Pb₄Sn₂S₃Se₃ (space group Cm), -0.5% biaxial strain in the (100) plane by PET-OMAD-S (machine-learned potential) => cell volume per atom 26.3 Å³/atom
TaW₄Cr₄ (space group I4/mmm) by r²SCAN => cell volume per atom 14.2 Å³/atom
Mn₁₃CoIr₂ (space group P4/mmm) by r²SCAN (remark: doubtful: it relaxed to a cell whose proportions differ from the given one's by over 8%) => cell volume per atom 14.9 Å³/atom
dolomite-type CdMgC₂O₆ by PBEsol => cell volume per atom 10.3 Å³/atom [experiment: volume = 10.30 Å³/atom (diffraction)]
HfGeO₄ (space group Cmmm), -1.2% biaxial strain in the (100) plane by HSE06 => cell volume per atom 10.7 Å³/atom [experiment: unstrained HfGeO4 (I41/a): volume = 10.34 Å³/atom (diffraction)]
HfTa₂W₈ (space group C2/m) by PBEsol => cell volume per atom 16.3 Å³/atom
Hf₄NbC₄ (space group I4/m), -1% biaxial strain in the (001) plane by r²SCAN => cell volume per atom 13.3 Å³/atom
RhSi₄O₁₀ (space group P4/ncc) by rVV10 => cell volume per atom 13.9 Å³/atom
LaFe₂Ga (space group P6₃/mmc), no spin by PBEsol => cell volume per atom 18.1 Å³/atom
InBi₄Se₇ (space group P3̄m1), +2% biaxial strain in the (0001) plane by r²SCAN+D3(BJ) => cell volume per atom 28.8 Å³/atom
Ti₃S₂Te₄ (space group P3m1) by r²SCAN+D3(BJ) => cell volume per atom 24.5 Å³/atom
BaZrN₂ (space group R3̄m) by r²SCAN+SOC => cell volume per atom 15.9 Å³/atom
ordered Ta₀.₅Nb₀.₅Pt₂ (space group P3̄m1) by r²SCAN => cell volume per atom 16.5 Å³/atom
Rb₂PdS₂ (space group Cmc2₁) by r²SCAN => cell volume per atom 27.3 Å³/atom
SnMoS₄ (space group Cm) by rVV10 => cell volume per atom 20.8 Å³/atom
BaYCu₂Pb₂ (space group P3̄m1) by PET-OMat-S (machine-learned potential) => cell volume per atom 26.8 Å³/atom
CTe₂ (space group P4₂/mnm), at 2 GPa by LDA => cell volume per atom 26.4 Å³/atom
CdScAlS₂Te₂ (space group C2) by PBEsol => cell volume per atom 28.6 Å³/atom
CuSnSb₂ (space group I4̄2d), +1.5% biaxial strain in the (001) plane by PBEsol => cell volume per atom 29.2 Å³/atom
Pt4Ag2InGa (space group P4/mmm), -2% biaxial strain in the (001) plane by PBEsol => cell volume per atom 15.6 Å³/atom
Fe₃B (space group I4̄2m), -3.6% biaxial strain in the (100) plane by HSE06 (remark: doubtful) => cell volume per atom 10.1 Å³/atom
HfPd₆Al (space group Cmmm), P4/mmm order by r²SCAN => cell volume per atom 15.2 Å³/atom
In₃B₂Sb₅ (space group C2/m) by r²SCAN => cell volume per atom 24.9 Å³/atom
LaTiNi₂Ge₂ (space group P3̄m1), +1% biaxial strain in the (0001) plane by PBEsol => cell volume per atom 17.1 Å³/atom
In₃BN₂As₂ (space group Pmm2) by OFR2 => cell volume per atom 17.7 Å³/atom
Bi2GeO5 (space group Cmc21) by PBEsol => cell volume per atom 14.4 Å³/atom [experiment: volume = 14.46 Å³/atom (diffraction)]
GeAsSe (space group Pnna), +4.5% uniaxial strain along [100] by PET-MAD-S 1.6+D3(BJ) (machine-learned potential) => cell volume per atom 26.0 Å³/atom [experiment: unstrained GeAsSe (Pnna): volume = 24.94 Å³/atom (diffraction)]
Li₈Zn (space group I4/mmm) by PET-OMat-S (machine-learned potential) => cell volume per atom 18.3 Å³/atom
Sn₂PtS₃Se₃ (space group P3m1) by MACE-MPA-0+D3(BJ) (machine-learned potential) => cell volume per atom 22.7 Å³/atom
CuAgSb2O4 (space group Pmn21) by r²SCAN => cell volume per atom 14.7 Å³/atom
Mn₃FeSn₂F₁₂ (space group C2) by SevenNet-l3i5 (machine-learned potential) => cell volume per atom 15.7 Å³/atom
SiSSe (space group Ima2) by optB88-vdW => cell volume per atom 26.6 Å³/atom